## Na6Ni3Si34 (R-3m), temperature: 300
r²SCAN results
remark: without scattering by electrons; metallic, and in good metals electrons carry most of the heat; the lattice part leaves out scattering by electrons, so may be too high
lattice thermal conductivity in its best direction at 300 K by the Boltzmann equation in r2SCAN: 4.55 W/(m K)
mean lattice thermal conductivity with one isotope of each element at 300 K by the Boltzmann equation in r2SCAN: 4.04 W/(m K)
lattice thermal conductivity along a at 300 K by the Boltzmann equation in r2SCAN: 3.71 W/(m K)
lattice thermal conductivity along b at 300 K by the Boltzmann equation in r2SCAN: 3.71 W/(m K)
lattice thermal conductivity along c at 300 K by the Boltzmann equation in r2SCAN: 4.55 W/(m K)

## RhTaO4 (I41md), temperature: 300
r²SCAN results
lattice thermal conductivity in its best direction at 300 K by the Boltzmann equation in r2SCAN: 15.50 W/(m K)
mean lattice thermal conductivity with one isotope of each element at 300 K by the Boltzmann equation in r2SCAN: 15.20 W/(m K)
share of the heat-carrying phonons' scattering that is by four-phonon collisions at 300 K by the Boltzmann equation in r2SCAN: 4.3 %
free path beyond which half of the heat is carried at 300 K by the Boltzmann equation in r2SCAN: 91.3 nm
lattice thermal conductivity along a at 300 K by the Boltzmann equation in r2SCAN: 15.04 W/(m K)
lattice thermal conductivity along b at 300 K by the Boltzmann equation in r2SCAN: 15.04 W/(m K)

## ordered InAs0.25P0.75 (I-42m), temperature: 300
r2SCAN+rVV10 results
lattice thermal conductivity in its best direction at 300 K by the Boltzmann equation in r2SCAN: 40.27 W/(m K)
mean lattice thermal conductivity with one isotope of each element at 300 K by the Boltzmann equation in r2SCAN: 40.10 W/(m K)
share of the heat-carrying phonons' scattering that is by four-phonon collisions at 300 K by the Boltzmann equation in r2SCAN: 28.1 %
free path beyond which half of the heat is carried at 300 K by the Boltzmann equation in r2SCAN: 829.5 nm
lattice thermal conductivity along a at 300 K by the Boltzmann equation in r2SCAN: 40.27 W/(m K)
lattice thermal conductivity along b at 300 K by the Boltzmann equation in r2SCAN: 40.27 W/(m K)

## zinc-blende ZnO, temperature: 300
r²SCAN results
lattice thermal conductivity in its best direction at 300 K by the Boltzmann equation in r2SCAN: 53.03 W/(m K)
mean lattice thermal conductivity with one isotope of each element at 300 K by the Boltzmann equation in r2SCAN: 59.56 W/(m K)
share of the heat-carrying phonons' scattering that is by four-phonon collisions at 300 K by the Boltzmann equation in r2SCAN: 13.7 %
free path beyond which half of the heat is carried at 300 K by the Boltzmann equation in r2SCAN: 123.1 nm
lattice thermal conductivity along a at 300 K by the Boltzmann equation in r2SCAN: 53.03 W/(m K)
lattice thermal conductivity along b at 300 K by the Boltzmann equation in r2SCAN: 53.03 W/(m K)
expt.: ZnO (wurtzite, P63mc): thermal conductivity = 60 W/(m K) (in the basal plane)

## ordered InAs0.5P0.5 (I-42d), temperature: 300
r2SCAN+rVV10 results
lattice thermal conductivity in its best direction at 300 K by the Boltzmann equation in r2SCAN: 35.47 W/(m K)
mean lattice thermal conductivity with one isotope of each element at 300 K by the Boltzmann equation in r2SCAN: 35.20 W/(m K)
share of the heat-carrying phonons' scattering that is by four-phonon collisions at 300 K by the Boltzmann equation in r2SCAN: 33.0 %
free path beyond which half of the heat is carried at 300 K by the Boltzmann equation in r2SCAN: 890.0 nm
lattice thermal conductivity along a at 300 K by the Boltzmann equation in r2SCAN: 35.47 W/(m K)
lattice thermal conductivity along b at 300 K by the Boltzmann equation in r2SCAN: 35.47 W/(m K)

## MgZn2As2 (Ibca)
r²SCAN results
lattice thermal conductivity in its best direction at 300 K by the Boltzmann equation in r2SCAN: 1.70 W/(m K)
mean lattice thermal conductivity with one isotope of each element at 300 K by the Boltzmann equation in r2SCAN: 1.59 W/(m K)
share of the heat-carrying phonons' scattering that is by four-phonon collisions at 300 K by the Boltzmann equation in r2SCAN: 11.0 %
free path beyond which half of the heat is carried at 300 K by the Boltzmann equation in r2SCAN: 44.8 nm
lattice thermal conductivity along a at 300 K by the Boltzmann equation in r2SCAN: 1.70 W/(m K)
lattice thermal conductivity along b at 300 K by the Boltzmann equation in r2SCAN: 1.55 W/(m K)

## zircon-type ScPO4 (I41/amd), temperature: 300
r²SCAN results
lattice thermal conductivity in its best direction at 300 K by the Boltzmann equation in r2SCAN: 22.03 W/(m K)
mean lattice thermal conductivity with one isotope of each element at 300 K by the Boltzmann equation in r2SCAN: 16.91 W/(m K)
share of the heat-carrying phonons' scattering that is by four-phonon collisions at 300 K by the Boltzmann equation in r2SCAN: 7.0 %
free path beyond which half of the heat is carried at 300 K by the Boltzmann equation in r2SCAN: 28.9 nm
lattice thermal conductivity along a at 300 K by the Boltzmann equation in r2SCAN: 14.31 W/(m K)
lattice thermal conductivity along b at 300 K by the Boltzmann equation in r2SCAN: 14.31 W/(m K)

## Sn3Te2Se (Pnma)
r2SCAN+rVV10 results
lattice thermal conductivity in its best direction at 300 K by the Boltzmann equation in r2SCAN: 1.45 W/(m K)

## NaCaLuZn3O6 (P212121), temperature: 300
r²SCAN results
lattice thermal conductivity in its best direction at 300 K by the Boltzmann equation in r2SCAN: 2.07 W/(m K)
mean lattice thermal conductivity with one isotope of each element at 300 K by the Boltzmann equation in r2SCAN: 1.73 W/(m K)
share of the heat-carrying phonons' scattering that is by four-phonon collisions at 300 K by the Boltzmann equation in r2SCAN: 19.4 %
free path beyond which half of the heat is carried at 300 K by the Boltzmann equation in r2SCAN: 16.7 nm
lattice thermal conductivity along a at 300 K by the Boltzmann equation in r2SCAN: 1.70 W/(m K)
lattice thermal conductivity along b at 300 K by the Boltzmann equation in r2SCAN: 2.07 W/(m K)

## Mg6Cd2SeS7 (I4/mmm)
r²SCAN results
lattice thermal conductivity in its best direction at 300 K by the Boltzmann equation in r2SCAN: 4.65 W/(m K)

## orthorhombic CaGeO3 perovskite
r²SCAN results
lattice thermal conductivity in its best direction at 300 K by the Boltzmann equation in r2SCAN: 9.28 W/(m K)

## La3AgIn2Se8 (I-42d), temperature: 300
r²SCAN results
lattice thermal conductivity in its best direction at 300 K by the Boltzmann equation in r2SCAN: 0.46 W/(m K)
mean lattice thermal conductivity with one isotope of each element at 300 K by the Boltzmann equation in r2SCAN: 0.43 W/(m K)
share of the heat-carrying phonons' scattering that is by four-phonon collisions at 300 K by the Boltzmann equation in r2SCAN: 20.0 %
free path beyond which half of the heat is carried at 300 K by the Boltzmann equation in r2SCAN: 8.0 nm
lattice thermal conductivity along a at 300 K by the Boltzmann equation in r2SCAN: 0.41 W/(m K)
lattice thermal conductivity along b at 300 K by the Boltzmann equation in r2SCAN: 0.41 W/(m K)

## AlTaO4 (P2/c), temperature: 300
r²SCAN results
lattice thermal conductivity in its best direction at 300 K by the Boltzmann equation in r2SCAN: 13.56 W/(m K)
mean lattice thermal conductivity with one isotope of each element at 300 K by the Boltzmann equation in r2SCAN: 11.35 W/(m K)
share of the heat-carrying phonons' scattering that is by four-phonon collisions at 300 K by the Boltzmann equation in r2SCAN: 3.1 %
free path beyond which half of the heat is carried at 300 K by the Boltzmann equation in r2SCAN: 47.8 nm
lattice thermal conductivity along a at 300 K by the Boltzmann equation in r2SCAN: 12.42 W/(m K)
lattice thermal conductivity along b at 300 K by the Boltzmann equation in r2SCAN: 8.09 W/(m K)
expt.: AlTaO4 (C2/m): thermal conductivity = 3.9 W/(m K) (polycrystal, 94.5% dense, 298 K, laser flash with DSC heat capacity)

## AgAl2Ge2As5 (C2), temperature: 300, grain: 50
r²SCAN results
lattice thermal conductivity in its best direction at 300 K by the Boltzmann equation in r2SCAN: 8.24 W/(m K)
mean lattice thermal conductivity with one isotope of each element at 300 K by the Boltzmann equation in r2SCAN: 8.12 W/(m K)
share of the heat-carrying phonons' scattering that is by four-phonon collisions at 300 K by the Boltzmann equation in r2SCAN: 10.4 %
free path beyond which half of the heat is carried at 300 K by the Boltzmann equation in r2SCAN: 242.1 nm
lattice thermal conductivity along a at 300 K by the Boltzmann equation in r2SCAN: 8.06 W/(m K)
lattice thermal conductivity along b at 300 K by the Boltzmann equation in r2SCAN: 7.88 W/(m K)

## Ni6ZrO8 (Fm-3m), temperature: 300
r²SCAN results
lattice thermal conductivity in its best direction at 300 K by the Boltzmann equation in r2SCAN: 34.97 W/(m K)
mean lattice thermal conductivity with one isotope of each element at 300 K by the Boltzmann equation in r2SCAN: 38.00 W/(m K)
share of the heat-carrying phonons' scattering that is by four-phonon collisions at 300 K by the Boltzmann equation in r2SCAN: 4.5 %
free path beyond which half of the heat is carried at 300 K by the Boltzmann equation in r2SCAN: 196.5 nm
lattice thermal conductivity along a at 300 K by the Boltzmann equation in r2SCAN: 34.97 W/(m K)
lattice thermal conductivity along b at 300 K by the Boltzmann equation in r2SCAN: 34.97 W/(m K)

## AgInGeTe4 (I-4), temperature: 300
r²SCAN results
lattice thermal conductivity in its best direction at 300 K by the Boltzmann equation in r2SCAN: 2.22 W/(m K)
mean lattice thermal conductivity with one isotope of each element at 300 K by the Boltzmann equation in r2SCAN: 1.84 W/(m K)
share of the heat-carrying phonons' scattering that is by four-phonon collisions at 300 K by the Boltzmann equation in r2SCAN: 17.1 %
free path beyond which half of the heat is carried at 300 K by the Boltzmann equation in r2SCAN: 62.7 nm
lattice thermal conductivity along a at 300 K by the Boltzmann equation in r2SCAN: 1.63 W/(m K)
lattice thermal conductivity along b at 300 K by the Boltzmann equation in r2SCAN: 1.63 W/(m K)

## CsRbCdSnTe4 (Fdd2), temperature: 300
r2SCAN+rVV10 results
lattice thermal conductivity in its best direction at 300 K by the Boltzmann equation in r2SCAN: 0.38 W/(m K)
mean lattice thermal conductivity with one isotope of each element at 300 K by the Boltzmann equation in r2SCAN: 0.27 W/(m K)
share of the heat-carrying phonons' scattering that is by four-phonon collisions at 300 K by the Boltzmann equation in r2SCAN: 21.1 %
free path beyond which half of the heat is carried at 300 K by the Boltzmann equation in r2SCAN: 4.9 nm
lattice thermal conductivity along a at 300 K by the Boltzmann equation in r2SCAN: 0.38 W/(m K)
lattice thermal conductivity along b at 300 K by the Boltzmann equation in r2SCAN: 0.20 W/(m K)

## CaTiTa3V2Co2Ru4Sb7 (R3m), temperature: 300
r²SCAN results
lattice thermal conductivity in its best direction at 300 K by the Boltzmann equation in r2SCAN: 8.95 W/(m K)
mean lattice thermal conductivity with one isotope of each element at 300 K by the Boltzmann equation in r2SCAN: 6.95 W/(m K)
share of the heat-carrying phonons' scattering that is by four-phonon collisions at 300 K by the Boltzmann equation in r2SCAN: 3.7 %
free path beyond which half of the heat is carried at 300 K by the Boltzmann equation in r2SCAN: 51.0 nm
lattice thermal conductivity along a at 300 K by the Boltzmann equation in r2SCAN: 8.95 W/(m K)
lattice thermal conductivity along b at 300 K by the Boltzmann equation in r2SCAN: 8.95 W/(m K)

## CaMg2P2 (P63/mmc)
r²SCAN results
lattice thermal conductivity in its best direction at 300 K by the Boltzmann equation in r2SCAN: 6.38 W/(m K)

## rhombohedral LaAlO3, temperature: 300
r²SCAN results
lattice thermal conductivity in its best direction at 300 K by the Boltzmann equation in r2SCAN: 11.53 W/(m K)
mean lattice thermal conductivity with one isotope of each element at 300 K by the Boltzmann equation in r2SCAN: 10.19 W/(m K)
share of the heat-carrying phonons' scattering that is by four-phonon collisions at 300 K by the Boltzmann equation in r2SCAN: 9.5 %
free path beyond which half of the heat is carried at 300 K by the Boltzmann equation in r2SCAN: 4.3 nm
lattice thermal conductivity along a at 300 K by the Boltzmann equation in r2SCAN: 9.51 W/(m K)
lattice thermal conductivity along b at 300 K by the Boltzmann equation in r2SCAN: 9.51 W/(m K)
expt.: thermal conductivity = 9 W/(m K) (295 K)

## Mg2HgCdS4 (P-42m), temperature: 300
r²SCAN results
lattice thermal conductivity in its best direction at 300 K by the Boltzmann equation in r2SCAN: 4.47 W/(m K)
mean lattice thermal conductivity with one isotope of each element at 300 K by the Boltzmann equation in r2SCAN: 3.86 W/(m K)
share of the heat-carrying phonons' scattering that is by four-phonon collisions at 300 K by the Boltzmann equation in r2SCAN: 24.5 %
free path beyond which half of the heat is carried at 300 K by the Boltzmann equation in r2SCAN: 14.7 nm
lattice thermal conductivity along a at 300 K by the Boltzmann equation in r2SCAN: 4.47 W/(m K)
lattice thermal conductivity along b at 300 K by the Boltzmann equation in r2SCAN: 4.47 W/(m K)

## Ba6LaY(BO3)6 (R-3), temperature: 300
r²SCAN results
lattice thermal conductivity in its best direction at 300 K by the Boltzmann equation in r2SCAN: 1.42 W/(m K)
mean lattice thermal conductivity with one isotope of each element at 300 K by the Boltzmann equation in r2SCAN: 1.32 W/(m K)
share of the heat-carrying phonons' scattering that is by four-phonon collisions at 300 K by the Boltzmann equation in r2SCAN: 12.2 %
free path beyond which half of the heat is carried at 300 K by the Boltzmann equation in r2SCAN: 17.3 nm
lattice thermal conductivity along a at 300 K by the Boltzmann equation in r2SCAN: 1.27 W/(m K)
lattice thermal conductivity along b at 300 K by the Boltzmann equation in r2SCAN: 1.27 W/(m K)

## Rb2TlGaSn4 (Cc), temperature: 300
r²SCAN results
lattice thermal conductivity in its best direction at 300 K by the Boltzmann equation in r2SCAN: 0.58 W/(m K)
mean lattice thermal conductivity with one isotope of each element at 300 K by the Boltzmann equation in r2SCAN: 0.54 W/(m K)
share of the heat-carrying phonons' scattering that is by four-phonon collisions at 300 K by the Boltzmann equation in r2SCAN: 13.7 %
free path beyond which half of the heat is carried at 300 K by the Boltzmann equation in r2SCAN: 25.2 nm
lattice thermal conductivity along a at 300 K by the Boltzmann equation in r2SCAN: 0.58 W/(m K)
lattice thermal conductivity along b at 300 K by the Boltzmann equation in r2SCAN: 0.53 W/(m K)

## SrThAsP (I41md), temperature: 300, grain: 50
r2SCAN+rVV10 results
lattice thermal conductivity in its best direction at 300 K by the Boltzmann equation in r2SCAN: 8.81 W/(m K)
mean lattice thermal conductivity with one isotope of each element at 300 K by the Boltzmann equation in r2SCAN: 7.58 W/(m K)
share of the heat-carrying phonons' scattering that is by four-phonon collisions at 300 K by the Boltzmann equation in r2SCAN: 7.1 %
free path beyond which half of the heat is carried at 300 K by the Boltzmann equation in r2SCAN: 52.1 nm
lattice thermal conductivity along a at 300 K by the Boltzmann equation in r2SCAN: 8.81 W/(m K)
lattice thermal conductivity along b at 300 K by the Boltzmann equation in r2SCAN: 8.81 W/(m K)